formula & space group & case & functional & remark & result & experiment \\
\hline
tetragonal In3AsSb2 & I-4m2, no. 119 & - & PBEsol & - & ΔEf -0.10 eV atom⁻¹ & - \\
orthorhombic ordered WS1.5Se0.5 & Pmn21, no. 31 & - & r2SCAN+D3(BJ) & - & calculated density 8.069 g/cm³; average nearest-neighbor distance 2.424 Å; unit cell dimension a 3.201 Å; lattice parameter b 5.539 Å; cell length c 12.60 Å & - \\
PtAgCuAl & F-43m & - & PBE & - & density of states within about 0.2 eV of the Fermi energy 0.322 states/eV per atom; average band velocity magnitude at EF 10.59 10⁵ m/s & - \\
tetragonal Cs2Cu2TiSe4 & P42/mcm, no. 132 & under an applied pressure of 0.5 GPa & PBEsol & - & V/N 26.0 Å^3/atom & Cs2Cu2TiSe4 (P42/mcm) at ambient pressure: volume 27.08 Å³/atom (153 K, diffraction) \\
ScInO3 & R32 & +1.6% uniaxial strain along [11-20] & PBEsol & - & mean transverse normal strain -0.554 % & - \\
hexagonal CuMgS2 & P-6m2, no. 187 & - & MACE-MPA-0 (machine-learned potential) & - & ΔEf -0.57 eV atom⁻¹ & - \\
monoclinic Zn3S2Se & Cc, no. 9 & - & LDA & - & d_min(Zn–first shell) 2.285 Å; maximum first-shell Zn–neighbour separation r_max 2.399 Å & - \\
monoclinic PdNiGe2 & P21/c, no. 14 & +3% isotropic strain within the (001) plane & PBE & - & unit cell dimension a 7.267 Å; lattice parameter b 5.774 Å; cell length c 7.043 Å; calculated density 8.264 g/cm³; average nearest-neighbor distance 2.458 Å; d_min(Ni–first shell) 2.428 Å & - \\
orthorhombic Ge5C3 & Pmm2, no. 25 & - & PBEsol & - & calculated density 5.893 g/cm³; average nearest-neighbor distance 2.049 Å; unit cell dimension a 3.329 Å; lattice parameter b 6.972 Å; cell length c 4.846 Å; mean distance d_avg of the 4 nearest atoms from the C site 2.021 Å & - \\
Y2Pt2BiSb & R3m & - & MACE-MPA-0 (machine-learned potential) & - & minimum optical phonon frequency ω_min at the Γ point (imaginary modes negative) 57.59 cm^-1 & - \\
triclinic ordered Ga4Sn0.5Ge0.5O8 & P-1, no. 2 & - & MACE-MPA-0+D3(BJ) (machine-learned potential) & - & VRH shear modulus G 67.92 GPa; E_Hill 176.5 GPa; Poisson's ratio (Voigt–Reuss–Hill average) 0.299; vL (polycrystal) 6.503 km s⁻¹; polycrystalline transverse sound velocity 3.481 km s⁻¹; elastic-constant Debye temperature TD 513.5 K & - \\
trigonal NbMoN2 & P-3m1, no. 164 & - & MACE-MPA-0 (machine-learned potential) & - & V/N 10.5 Å^3/atom & - \\
orthorhombic ordered Ge0.5Si0.5O2 & Cmmm, no. 65 & - & PBEsol+U & - & calculated minimum direct band gap 3.067 eV & - \\
rhombohedral Ge7S2Se5 & R-3m, no. 166 & - & MACE-MPA-0 (machine-learned potential) & - & minimum optical phonon frequency ω_min at the Γ point (imaginary modes negative) -59.99 cm^-1 & - \\
hexagonal BaW6O18 & P6mm, no. 183 & - & PBE & - & calculated electronic band gap 0.00 eV & - \\
Sb2Te3 & - & sheet, +1.6% uniaxial strain along a shortest lattice vector & PBE & - & average nearest-neighbor distance 3.051 Å; vertical distance between the top and bottom atoms 7.367 Å; d_min(Te–first shell) 3.015 Å; maximum first-shell Te–neighbour separation r_max 3.198 Å; in-plane transverse strain -0.406 % & - \\
orthorhombic GeSi2O6 & C222, no. 21 & -2.25% strain along [001], no Poisson relaxation & HSE06@PBE & - & calculated electronic band gap 6.69 eV & - \\
hexagonal WS3 (tungsten(VI) sulfide) & P6/mmm, no. 191 & - & r2SCAN+rVV10 & doubtful: it includes the strain energy of another functional's geometry & energy relative to the P4/ncc phase 336.2 meV per atom & - \\
tetragonal HfGeSi4N8 & I-4, no. 82 & - & PBE0@PBE & - & calculated minimum direct band gap 4.456 eV & - \\
orthorhombic CoPtFe2 & Pmmm, no. 47 & - & PBEsol & - & calculated electronic band gap 0.00 eV & - \\
trigonal LaLuO3 (lanthanum lutetium oxide) & P3m1, no. 156 & -2% isotropic strain within the (0001) plane & WC & - & V/N 14.1 Å^3/atom & - \\
monoclinic ordered W0.5Mo0.5S0.25Te1.75 & Pm, no. 6 & uniaxial strain ∥ [100]: -1% & rev-vdW-DF2 & - & hole effective mass (harmonic mean over directions) 2.444 m_e; ΔE vs. the undeformed cell 1.050 meV per atom; tension-positive uniaxial stress -1.318 GPa & - \\
orthorhombic Gd3Au2HgGa8 & Immm, no. 71 & - & PBE+U & - & V/N 20.1 Å^3/atom & - \\
GeSi5C6 & P3m1 & - & PBE & - & V/N 10.8 Å^3/atom & - \\
cubic ordered AlSb0.75P0.25 & P-43m, no. 215 & +3% strain along [111], no Poisson relaxation & GW (G0W0@PBE) & - & calculated electronic band gap 1.24 eV & - \\
Zr3Nb2Al3 & P63/mcm & - & PBEsol & - & ΔEf -0.37 eV atom⁻¹ & - \\
Pb3Zr2SnO9 & P4/mmm & at 4 GPa & PBE & - & average electron effective mass 0.29 m_e & - \\
hexagonal AlTaSe4 & P-6m2, no. 187 & - & r2SCAN+D3(BJ) & - & calculated electronic band gap 0.00 eV & - \\
tetragonal YTi2Pb2Sb & P4mm, no. 99 & under an applied pressure of 2 GPa & LDA & - & density of states within about 0.2 eV of the Fermi energy 0.918 states/eV per atom & - \\
triclinic CuPbF6 & P-1, no. 2 & shear strain of +1.5% between the [001] and [100] directions & HSEsol & - & calculated electronic band gap 1.69 eV & - \\
trigonal GaAl2As2P & P3m1, no. 156 & - & PBEsol+D3(BJ) & - & calculated minimum direct band gap 1.367 eV & - \\
AlB2-type hafnium diboride & - & - & MACE-MPA-0 (machine-learned potential) & - & V/N 10.0 Å^3/atom & volume 9.90 Å³/atom (diffraction) \\